Within r2SCAN+rVV10, beta-SbO2 is found to have a bulk modulus B of 109 GPa. In the lab, it shows a bulk modulus of 105 GPa (powder, 296 K, synchrotron XRD in a diamond anvil cell).